DFT results

Formula, Symmetry, Method, Remark, Result, measured
La3(BO3)S3, P-1, HSE06, -, electronic permittivity 4.98; refractive index 2.23; birefringence 0.063; reflectance below the gap 0.145; electronic polarisability 26.1 Å³ per formula unit, -
Ba2NdRuO6, Fm-3m, r2SCAN and HSE06, has imaginary modes, electronic permittivity 5.02; refractive index 2.24; birefringence 0.000; reflectance below the gap 0.147; electronic polarisability 21.1 Å³ per formula unit; highest polar longitudinal frequency 724 cm-1, -
Ca4PrO(BO3)3, Cm, HSE06, -, electronic permittivity 2.91; refractive index 1.71; birefringence 0.033; reflectance below the gap 0.068; electronic polarisability 21.4 Å³ per formula unit, -
Cu3PO4, P-43m, HSE06, -, electronic permittivity 3.79; refractive index 1.95; birefringence 0.000; reflectance below the gap 0.103; electronic polarisability 10.3 Å³ per formula unit, -
Y4MgMn3O12, P-1, HSE06, -, electronic permittivity 5.03; refractive index 2.24; birefringence 0.093; reflectance below the gap 0.147; electronic polarisability 30.4 Å³ per formula unit, -
Sr3GeO5, I4cm, r2SCAN, -, electronic permittivity 3.41; ionic permittivity 17.8; refractive index 1.85; birefringence 0.017; reflectance below the gap 0.089; electronic polarisability 14.2 Å³ per formula unit, -
Sr3(BO3)As, P6_3/mmc, r2SCAN, -, electronic permittivity 4.55; ionic permittivity 6.95; refractive index 2.13; birefringence 0.088; reflectance below the gap 0.131; electronic polarisability 20.3 Å³ per formula unit, -
La2SeS2, P-3m1, r2SCAN and r2SCAN+rVV10, -, electronic permittivity 6.39; ionic permittivity 9.74; refractive index 2.53; birefringence 0.030; reflectance below the gap 0.187; electronic polarisability 21.3 Å³ per formula unit, -
BP3N6, P2_1/c, r2SCAN, -, electronic permittivity 4.28; ionic permittivity 3.64; refractive index 2.07; birefringence 0.067; reflectance below the gap 0.121; electronic polarisability 11.9 Å³ per formula unit, -
NiGe(BO3)2, R-3, r2SCAN+U and HSE06, -, electronic permittivity 3.46; ionic permittivity 4.65; refractive index 1.86; birefringence 0.101; reflectance below the gap 0.090; electronic polarisability 9.23 Å³ per formula unit, -
Sr2LaTaO6, P2_1/c, HSE06, -, electronic permittivity 3.88; refractive index 1.97; birefringence 0.018; reflectance below the gap 0.107; electronic polarisability 17.6 Å³ per formula unit, -
Mg2AlVO6, R3, HSE06, -, electronic permittivity 4.42; refractive index 2.10; birefringence 0.019; reflectance below the gap 0.126; electronic polarisability 12.0 Å³ per formula unit, -
AlVO3, Pnma, r2SCAN+U and HSE06, -, electronic permittivity 4.60; refractive index 2.14; birefringence 0.136; reflectance below the gap 0.132; electronic polarisability 5.78 Å³ per formula unit; highest polar longitudinal frequency 834 cm-1, -
Cs2Hg3S4, Ibam, HSE06, -, electronic permittivity 4.82; refractive index 2.19; birefringence 0.236; reflectance below the gap 0.140; electronic polarisability 34.9 Å³ per formula unit, -
TbScO3, Pnma, HSE06, -, electronic permittivity 4.12; refractive index 2.03; birefringence 0.050; reflectance below the gap 0.116; electronic polarisability 7.49 Å³ per formula unit, "electronic permittivity = 4.2 (single crystal, oscillator fit of polarized infrared reflectivity); TbScO3 (Pnma): refractive index = 2.11 (film, ellipsometry at 400 nm)"
Cs2UO2Br4, P2_1/c, r2SCAN and r2SCAN+rVV10, -, electronic permittivity 3.07; ionic permittivity 2.68; refractive index 1.75; birefringence 0.107; reflectance below the gap 0.075; electronic polarisability 28.8 Å³ per formula unit, -
CaSc2O4, Pnma, r2SCAN, -, electronic permittivity 4.22; ionic permittivity 15.9; refractive index 2.05; birefringence 0.074; reflectance below the gap 0.119; electronic polarisability 10.1 Å³ per formula unit, -
Y3GaO6, Cmc2_1, r2SCAN, -, electronic permittivity 3.84; ionic permittivity 9.61; refractive index 1.96; birefringence 0.039; reflectance below the gap 0.105; electronic polarisability 15.4 Å³ per formula unit, -
Mn3Ga2O8, C2/m, r2SCAN+U and HSE06, -, electronic permittivity 4.64; ionic permittivity 6.66; refractive index 2.15; birefringence 0.215; reflectance below the gap 0.134; electronic polarisability 18.5 Å³ per formula unit, -
Eu(SeO3)Cl, Pnma, HSE06, -, electronic permittivity 3.15; refractive index 1.78; birefringence 0.117; reflectance below the gap 0.078; electronic polarisability 11.6 Å³ per formula unit, -
Sn2B2O5, P1, HSE06, -, electronic permittivity 4.15; refractive index 2.04; birefringence 0.056; reflectance below the gap 0.117; electronic polarisability 14.3 Å³ per formula unit, -
CaNi(SeO4)2, R-3, r2SCAN+U and HSE06, has imaginary modes, electronic permittivity 3.22; refractive index 1.79; birefringence 0.049; reflectance below the gap 0.081; electronic polarisability 14.7 Å³ per formula unit; highest polar longitudinal frequency 922 cm-1, -
In2ZrF6, C2/m, HSE06, -, electronic permittivity 3.26; refractive index 1.81; birefringence 0.255; reflectance below the gap 0.082; electronic polarisability 16.8 Å³ per formula unit, -
Cu2CdO4, I41/amd, HSE06, -, electronic permittivity 5.53; refractive index 2.35; birefringence 0.765; reflectance below the gap 0.162; electronic polarisability 12.3 Å³ per formula unit, -
ZnRh2Te4, Fd-3m, r2SCAN and r2SCAN+rVV10, -, electronic permittivity 18.2; ionic permittivity 0.69; refractive index 4.27; birefringence 0.000; reflectance below the gap 0.385; electronic polarisability 35.4 Å³ per formula unit, -
BaZnAlF7, P2_1/c, HSE06, -, electronic permittivity 2.22; refractive index 1.49; birefringence 0.019; reflectance below the gap 0.039; electronic polarisability 8.71 Å³ per formula unit, -
K2TiO3, Cmcm, r2SCAN, -, electronic permittivity 3.12; ionic permittivity 9.65; refractive index 1.77; birefringence 0.187; reflectance below the gap 0.077; electronic polarisability 9.39 Å³ per formula unit, -
InOCl, Pmmn, HSE06, -, electronic permittivity 3.34; refractive index 1.83; birefringence 0.126; reflectance below the gap 0.086; electronic polarisability 6.07 Å³ per formula unit, -
TiTaO4, Cmmm, PBEsol+U, -, electronic permittivity 5.62; ionic permittivity 60.5; refractive index 2.37; birefringence 0.399; reflectance below the gap 0.165; electronic polarisability 10.0 Å³ per formula unit, -
dolomite-type SrMg(CO3)2, -, HSE06, -, electronic permittivity 2.56; refractive index 1.60; birefringence 0.162; reflectance below the gap 0.053; electronic polarisability 9.36 Å³ per formula unit, -
RbCu2TaTe4, Ama2, HSE06, -, electronic permittivity 6.43; refractive index 2.54; birefringence 0.192; reflectance below the gap 0.189; electronic polarisability 38.0 Å³ per formula unit, -
Nd2Mn3Sb4S12, P-1, r2SCAN and PBEsol+U, -, electronic permittivity 10.4; refractive index 3.22; birefringence 0.406; reflectance below the gap 0.277; electronic polarisability 85.1 Å³ per formula unit; highest polar longitudinal frequency 340 cm-1, -